1. Li3TaO4 (I-42m), on the lattice of Li3VO4: HSE computed direct band gap 7.672 eV [experiment: unstrained Li3TaO4 (alloy, Fm-3m): smallest direct gap 4.95 eV (diffuse reflectance)]
2. SrCa$_2$N$_2$ (P$\bar{3}$m1): N12-SX computed direct band gap 2.855 eV